First-principles data

- β-cristobalite SiO2 [I-42d, tetragonal], +0.8% biaxial strain in the (001) plane: HSE06 strain perpendicular to the (001) plane -0.371 %
- orthorhombic Ru2 V1 [Immm, orthorhombic], +1.6% biaxial strain in the (100) plane, other dimensions held: GGA-PBEsol minimum optical phonon frequency ω_min at the Γ point (imaginary modes negative) 75.96 cm-1
- monoclinic Ag1 As1 Cl6 Cs1 [C2, monoclinic]: HSE06 (remark: doubtful: the average over energy may be far from the value at the Fermi level itself, and can even change the other way) DOS within ~0.2 eV of EF 0.483 states/eV per atom
- rhombohedral Al3 As3 Ga4 P4 [R3m, rhombohedral]: HISS calculated energy gap 2.22 eV
- cubic Li1 Pd2 Sn1 [Fm-3m, cubic], on the lattice of ZrPd2Sn: PET-MAD-S 1.6 (machine-learned potential) (remark: without LO-TO splitting) highest optical phonon frequency at Γ 278 cm-1
- Ga5N2As3 [R3m]: MACE-MPA-0 (machine-learned potential) V/N 18.6 Å3/atom
- tetragonal Pt2 Si2 Y1 [I4/mmm, tetragonal]: r²SCAN D_calc 10.38 g/cm3, average nearest-neighbour interatomic distance 2.550 Å, unit-cell edge length a 4.179 Å, c 9.802 Å, avg. NN distance at the Pt site (4 neighbors) 2.452 Å
- tetragonal Ag1 Hf4 Rh1 [P4/mmm, tetragonal]: r²SCAN c-axis resistivity–mean free path product 44.12 10⁻¹⁶ Ω m²
- tetragonal Mo1 Pt2 Zn1 [P4/mmm, tetragonal]: HSE12+SOC (remark: without LO-TO splitting) highest optical phonon frequency at Γ 235 cm-1
- monoclinic Ba1 Cu1 Sc1 Te3 [P2_1/m, monoclinic]: r²SCAN (remark: without LO-TO splitting) highest optical phonon frequency at Γ 228 cm-1
- tetragonal Ga1 V1 Zr1 [P4/nmm, tetragonal], on the lattice of ZrVSi: r²SCAN DOS within ~0.2 eV of EF 0.814 states/eV per atom
- trigonal Pb2 S1 Sn1 Te2 [P3m1, trigonal], at 3 GPa: HSE06 calculated lowest direct band-gap energy E_dir 0.582 eV
- hexagonal InGaO3 [P63/mmc], -2.25% uniaxial strain along [11-20]: r²SCAN V/N 11.4 Å3/atom; vs experimental value: unstrained InGaO3 (P63/mmc): volume = 11.42 Å³/atom (diffraction)
- tetragonal Bi2 O2 Se1 [I4/mmm, tetragonal]: DD-PBE0 calculated energy gap 0.80 eV
- monoclinic As1 Bi1 P1 Sb1 Sc4 [P2/m, monoclinic]: HSE06 V/N 22.6 Å3/atom
- monoclinic Be2 Mg1 Se3 [Cc, monoclinic], on the lattice of MgBe2S3: LDA calculated lowest direct band-gap energy E_dir 2.515 eV
- monoclinic Pb6 S1 Se5 [C2/m, monoclinic]: GFN1-xTB (tight binding) (remark: without LO-TO splitting) highest optical phonon frequency at Γ 235 cm-1
- hexagonal Ag1 Au1 Zn2 Zr2 [P-6m2, hexagonal]: r²SCAN unit-cell edge length a 4.551 Å, c 5.922 Å, D_calc 9.663 g/cm3, average nearest-neighbour interatomic distance 2.727 Å, shortest bond length from Ag to its first coordination sphere 2.627 Å, d_max from Ag to its first coordination shell 3.024 Å
- tetragonal Cu1 F5 Fr2 [P4/mmm, tetragonal]: LAK calculated energy gap 0.26 eV
- Hf4Pt3NiGe4 [R3m]: r2SCAN+rVV10 calculated lowest direct band-gap energy E_dir 1.496 eV
- orthorhombic Lu2 Mn3 Ni1 Sn4 [C222, orthorhombic], on the lattice of Lu2Mn3NiGe4: GGA-PBEsol average nearest-neighbour interatomic distance 2.479 Å, avg. NN distance at the Sn site (5 neighbors) 2.382 Å
- chalcopyrite ZnGeAs2, +3.6% biaxial strain in the (110) plane: LC-ωPBE calculated energy gap 5.04 eV; vs experimental value: unstrained ZnGeAs2 (chalcopyrite, I-42d): band gap = 1.15 eV (at Γ)
- Sc2InS [R3m]: GGA-PBEsol B0 81 GPa
- ZnPbBi2 [I-42d]: HSE06 V/N 36.2 Å3/atom
- rhombohedral Ag1 Au1 La1 Pd1 [R3m, rhombohedral]: r2SCAN+SOC DOS within ~0.2 eV of EF 0.387 states/eV per atom, average Fermi velocity 5.559 10⁵ m/s
- tetragonal Ba1 K2 O4 Pt1 [I-4m2, tetragonal]: r²SCAN DOS within ~0.2 eV of EF 1.360 states/eV per atom
- cubic Ni1 Ti2 W1 [Fm-3m, cubic], +1.5% uniaxial strain along [001], other dimensions held: EAM (force field) strain energy 1.948 meV per atom, σ (uniaxial, tension positive) 2.609 GPa
- orthorhombic Al3 Ti2 W1 [Cmmm, orthorhombic]: r²SCAN D_calc 6.389 g/cm3, average nearest-neighbour interatomic distance 2.707 Å, unit-cell edge length a 4.046 Å, cell parameter along the b axis 11.06 Å, c 4.186 Å, avg. NN distance at the W site (12 neighbors) 2.793 Å
- monoclinic Be2 P1 Sb3 Si2 [C2, monoclinic]: GGA-PBEsol E_form 0.00 eV per atom
- trigonal Mg1 O1 [P3m1, trigonal]: LDA calculated lowest direct band-gap energy E_dir 3.260 eV; vs experimental value: Mg1 O1 (Fm-3m): band gap = 7.77 eV
- Ba2PdO3 [Immm]: HSE06 calculated energy gap 1.71 eV
- rhombohedral Cu1 Sb1 Sn1 Te1 [R3m, rhombohedral]: GGA-PBEsol calculated energy gap 0.00 eV